According to the study of adsorption in BEEF-vdW (on RPBE's structures), Cu2Sr3Ge3(010) (Cmcm) has a BEEF-vdW error estimate for E_ads(H) of 0.08 eV.

At the DFT-r2SCAN level, V_C[0] in Ta3HfC4 (Pm-3m) (C-rich) shows a formation energy E_f of 0.58 eV.

According to a hydrogen-like model (on r2SCAN's band mass), Sb on Si's site in 6H-SiC (P63mc) (remark: a hydrogen-like estimate) has a distance of the deepest charge transition level from the closer band edge, calculated with HSE06 of 0.08 eV and a HSE06 antimony donor ionization energy of 0.08 eV.

According to G0W0 with spin-orbit coupling, Al2InN3 (Cmc2_1) has a calculated band-gap energy of 3.91 eV.

According to HSE06, as a correction to r2SCAN+rVV10, NbPr3O4Br6(11-20) (P6_3/m) (remark: 4f levels left out) has an ionization energy (HSE06) of 8.45 eV and a HSE06 electron affinity of 4.95 eV.

At the HSE06+D3 level, matlockite-type BiOI shows a mean atomic volume of 23.2 Å3/atom. Experiment gives it a volume of 24.34 Å³/atom (295 K, diffraction).

At the DFT-r2SCAN level, AgMg2GaS4 (Pmn21) shows a formation energy from the elements of -1.14 eV atom⁻¹.

At the DFT-r2SCAN level, a dilute V impurity in Mo2C (P-31m) shows a V solution energy E_sol of -0.81 eV, an enthalpy of solution of V at saturation of 0.14 eV and a relaxation volume of the V solute of -2.3 Å³.

At the r2SCAN+rVV10 level, AuErSrTe3 (Cmcm) shows a formation energy from the elements of -1.36 eV atom⁻¹.

At the BEEF-vdW, on RPBE's structures level, Mo4Ta3Ti2(11-20) (P-3m1) shows an adsorption energy ΔE_ads of CO calculated with the BEEF-vdW functional of -2.16 eV.

According to DFT-HSE06, MnSb2O6 (P321) has a magnetization M of 0.00 μB per atom. Measurements on it find a saturation moment per atom of 0.5444 μB (trigonal chiral layered, powder, in a saturating field, 2.4 K, pulsed-field magnetisation).

At the DFT-r2SCAN level, Pt3La4(21-31) (R-3c) shows a H adsorption energy (r2SCAN) of -0.64 eV, an O adsorption energy (r2SCAN) of -2.80 eV and a r2SCAN-calculated ΔΔE_ads(H − O) of 2.16 eV.

At the DFT (LDA) level, Bi5HgSr8 (I-4) shows a G of 15 GPa and a Young's modulus of elasticity of 40 GPa.

According to r2SCAN+rVV10, the (001) surface of Ba2W2N5 (C2/m) has a χ (semilocal DFT) of 1.35 eV and a VBM depth below vacuum (semi-local functional) of 1.52 eV.

According to DFT-PBEsol, Al3Th(20-21) (P6_3/mmc) has an E_surf of 1.37 J/m2.

According to DFT-PBEsol, V_Pd[0] in InPd2 (Pnma) (Pd-rich) has a formation energy E_f of 1.10 eV.

At the r2SCAN, against HSE06's band edges level, Cr_Na in NaB3 (P4/mbm) shows a donor ionization energy ΔED from the conduction band edge of 0.73 eV and an ionization energy of the deepest defect level, measured from the nearer band edge of 0.73 eV.

At the HSE06, as a correction to r2SCAN+rVV10 level, the (110) surface of RbMgAsO4·6H2O (Pmn21) shows an ionization energy (HSE06) of 7.77 eV and an EA (HSE06, most stable surface) of 1.43 eV.

At the DFT-r2SCAN level, InGa3O6 (Cm) shows an energy of the next band above the CBM at the same k-point, relative to the CBM of 3.78 eV, a smallest energy separation to the next band among states near the valence band maximum of 0.12 eV, a mh* along the lightest direction of 3.69 m0, a largest principal effective mass of holes of 4.33 m0, an absolute VBM offset between spin channels of 0.00 eV and a separation ΔE between the top valence band and the next lower band at the hole band edge of 0.29 eV.

According to DFT-r2SCAN, GaMn5 (Cmmm) has a ΔE for the lowest-energy site swap of two unlike atoms of 0.47 eV.

At the DFT-r2SCAN level, MnNiNd2Ca2O8 (Cmme) shows a density of 5.90 g/cm3, a signed distance to the hull of all other phases (positive above) of 59 meV/atom and a total DOS at the Fermi energy of 0.06 per eV per atom.

At the r2SCAN+rVV10 level, ordered Sn0.2Ge0.8Te0.8Se0.2 (R3m) shows a mean atomic volume of 27.2 Å3/atom.

At the DFT-r2SCAN level, RbUO3 (Pm-3m) shows a formation energy from the elements of -3.18 eV atom⁻¹. As measured, it has a formation enthalpy of -1521 kJ/mol (298.15 K, solution calorimetry).

At the r2SCAN+U level, W2MgO6 (Pmn2_1) shows a highest magnetic moment on any atom of 0.40 Bohr magnetons and a saturation magnetization of 0.00 T.

According to DFT-r2SCAN, Ba(C2H2O4)(C2O4)·2H2O (C2/c) has a mean atomic volume of 10.3 Å3/atom.

At the a fit to the RPA's screening (on r2SCAN's bands) level, Zn2AgBO4 (I-42m) shows an inverse screening length of 1.48 Å⁻¹.

According to DFT-r2SCAN, GaIrLi2 (F-43m) has a magnetization M of 0.00 μB per atom.

According to DFT-r2SCAN, VNb12Bi3O36 (P1) has a G of 60 GPa and a Young's modulus of elasticity of 141 GPa.

At the DFT-r2SCAN level, TiBi2O5 (Cmc2_1) shows a density of 7.31 g/cm3, a signed distance to the hull of all other phases (positive above) of 14 meV/atom and a cohesive energy of 5.00 eV atom⁻¹.

At the DFT-r2SCAN level, Ni2LaB2 (I4/mmm) shows a γ (most stable face and termination) of 0.48 J/m2 and a work function Φ for the most stable facet and termination of 2.94 eV.

At the the study of doping limits (r2SCAN+rVV10, against HSE06's band edges) level, InCdSbTe (R3m) shows an n-type Fermi-level pinning position below the conduction band edge of -0.26 eV and a Fermi-level limit for hole doping, measured upward from the top of the valence band of 0.03 eV.

At the the study of adsorption in BEEF-vdW (on RPBE's structures) level, Ga4Cu15Ge(115) (P4/mmm) shows a standard deviation σ_BEEF of the binding energy of adsorbed OH of 0.25 eV, a BEEF-vdW error estimate for E_ads(Cl) of 0.14 eV and a BEEF-vdW ensemble uncertainty in the adsorption energy difference between Cl and OH of 0.18 eV.